WC predicts that triclinic AuLu₃O₆ (P-1, No. 2) (on the lattice of Lu3CuO6) has a calculated band gap of 1.96 eV. r²SCAN predicts that hexagonal AgLi₃Te (P6₃/m, No. 176) has a volume of 22.5 Å³/atom. PET-OMat-S (machine-learned potential) gives TiIr5 (Cmmm) (remark: without LO-TO splitting) a top optical phonon of 241 cm-1. Vashishta (force field) gives orthorhombic tridymite (O₂Si) (C222₁, No. 20) a volume of 14.4 Å³/atom. Experimentally, O2Si (C2221) has a volume of 15.08 Å³/atom (diffraction). optB88-vdW gives cubic Cu₃S₄Sb (P-43m, No. 215) (-1.2% uniaxial strain along [111]) a density of states within about 0.2 eV of the Fermi level of 0.390 states/eV per atom, an energy relative to the unstrained cell of 0.633 meV/atom and a uniaxial stress, positive in tension of -0.818 GPa. SevenNet-l3i5 (machine-learned potential) predicts that rhombohedral Be₂CdS₅Zn₂ (R3m, No. 160) has a shear modulus (Hill average) of 30.38 GPa, a Young's modulus (Hill average) of 80.11 GPa, an elastic constant C11 of 112.3 GPa, an elastic constant C12 of 48.15 GPa, an elastic constant C13 of 47.92 GPa and an elastic constant C33 of 157.0 GPa. r2SCAN+rVV10 predicts that MoSn2Se6 (C2/m) has a lowest optical phonon at the zone centre (negative if imaginary) of 17.02 cm⁻¹. r2SCAN+rVV10 predicts that tetragonal Al₃CuLa (I4mm, No. 107) has an energy of formation of -0.51 eV/atom. PET-MAD-S 1.6 (machine-learned potential) predicts that rhombohedral F₆SiSr (R-3, No. 148) has an energy of formation of -3.80 eV/atom. GAM gives tetragonal RuTi₂ (I4/mmm, No. 139) a density of states within about 0.2 eV of the Fermi level of 1.127 states/eV per atom and a mean Fermi velocity of 2.658 10⁵ m/s. PBEsol+D3(BJ) gives trigonal Se (P3₁21, No. 152) (-2% biaxial strain in the (10-10) plane) an energy relative to the unstrained cell of 5.722 meV/atom and a mean in-plane stress, positive in tension of -1.906 GPa. HSE06 predicts that W2CrSe4Te2 (P3m1) (remark: not the ground state; doubtful: it includes the strain energy of another functional's geometry) has an energy of formation of -0.31 eV/atom. PBEsol predicts that orthorhombic AsB₅N₃P (Amm2, No. 38) (remark: doubtful: the cell and its end members may not have kept one structure) has an energy of mixing from B5N3P2 and B5N3As2 in the Cm structure of 13.80 meV/atom. PBEsol predicts that tetragonal Au₂InSi₃ (P-4m2, No. 115) has a density of states within about 0.2 eV of the Fermi level of 0.364 states/eV per atom, a Drude plasma energy (mean over directions) of 5.292 eV, a Drude plasma energy (in the basal plane) of 5.155 eV, a Drude plasma energy (along c) of 5.554 eV, a resistivity times mean free path, ρλ (mean over directions) of 13.58 10⁻¹⁶ Ω m² and a resistivity times mean free path, ρλ (in the basal plane) of 13.93 10⁻¹⁶ Ω m². HISS+SOC gives hexagonal KO₂Sc (P6₃/mmc, No. 194) a calculated band gap of 6.34 eV. MACE-MPA-0+D3(BJ) (machine-learned potential) predicts that tetragonal ordered Zr₀.₅Ti₀.₅PtSi (P-4m2, No. 115) (-1.6% biaxial strain in the (100) plane) has an energy relative to the unstrained cell of 8.204 meV/atom and a mean in-plane stress, positive in tension of -4.767 GPa. r²SCAN gives tetragonal ordered GaAs₀.₅Sb₀.₅ (P-4m2, No. 115) (+0.75% biaxial strain in the (001) plane) a volume of 25.9 Å³/atom. PBEsol predicts that orthorhombic BaF₄Ge (Amm2, No. 38) has a static permittivity of 10.4. PBEsol predicts that Si7C (Pmm2) (-1.6% uniaxial strain along [100]) has an energy relative to the unstrained cell of 2.149 meV/atom and a uniaxial stress, positive in tension of -2.284 GPa. r2SCAN+D3(BJ) predicts that monoclinic ordered Sn₀.₈₇₅Ge₀.₁₂₅AsSe (P2, No. 3) has a mean distance from Ge to its 4 nearest neighbours of 2.436 Å and a mean distance from Sn to its 4 nearest neighbours of 2.597 Å. HSE06 gives tetragonal ordered Sc₀.₂In₀.₈N (I-4m2, No. 119) an energy of formation of -0.28 eV/atom. r2SCAN+rVV10 predicts that tetragonal CuSiSn₂Sr (I4mm, No. 107) (on the lattice of SrPtSn2Si) has a calculated band gap of 0.00 eV. PBEsol+U gives rhombohedral InNaO₂ (R-3m, No. 166) (remark: doubtful) a hole mass (harmonic mean over directions) of 1.520 m_e. HSE06+D3(BJ) gives rhombohedral ordered In₀.₂₅Ga₀.₇₅Te₀.₅Se₀.₅ (R3m, No. 160) (+1% biaxial strain in the (0001) plane, other dimensions held) a calculated band gap of 0.69 eV. M06-SX predicts that tetragonal I₄MnRb₂ (I4/mmm, No. 139) (-1.5% biaxial strain in the (001) plane) has a net moment of 0.00 μB/atom. r²SCAN predicts that Hf2TaNbGe2 (Immm) (+4.5% shear strain between [001] and [010]) has a lowest optical phonon at the zone centre (negative if imaginary) of 91.11 cm⁻¹. LDA gives rhombohedral CuIn₆Ni₂Pd₃ (R-3, No. 148) a density of states within about 0.4 eV of the Fermi level of 0.429 states/eV per atom. PET-OMat-S (machine-learned potential) predicts that HfTi2Zn3 (P-3m1) has a shear modulus (Hill average) of 49.06 GPa, a Young's modulus (Hill average) of 128.6 GPa, an elastic constant C11 of 206.7 GPa, an elastic constant C12 of 76.58 GPa, an elastic constant C13 of 56.07 GPa and an elastic constant C33 of 229.1 GPa. PET-MAD-S 1.6 (machine-learned potential) predicts that rhombohedral ordered Sr₀.₅Ca₀.₅S (R-3m, No. 166) (+2% biaxial strain in the (10-10) plane) has a volume of 26.1 Å³/atom. r²SCAN gives orthorhombic K₂Li₂Te₄Ti (C222, No. 21) an energy of formation of -1.15 eV/atom. PBEsol predicts that trigonal ordered In₀.₅Ga₀.₅P (P3m1, No. 156) has a volume of 22.7 Å³/atom. SG4 gives monoclinic CaHfSb₂ (Cm, No. 8) a density of states within about 0.4 eV of the Fermi level of 0.319 states/eV per atom.